Simulation summary

L12 PdFe$_{3}$, NM calculation by GGA-PBE -> cell parameter a 3.584 Å, calculated density 9.883 g cm⁻³, mean nearest-neighbour (NN) spacing 2.534 Å; vs measured: PdFe3 (Pm-3m): a = 3.818 Å (diffraction)
monoclinic ZrTi$_{3}$O$_{8}$ in Cm, -3% biaxial strain parallel to (010) by SevenNet-0+D3(BJ) (machine-learned potential) -> strain energy 20.96 meV/atom, ⟨σ$_{∥}$⟩ (tension positive) -9.726 GPa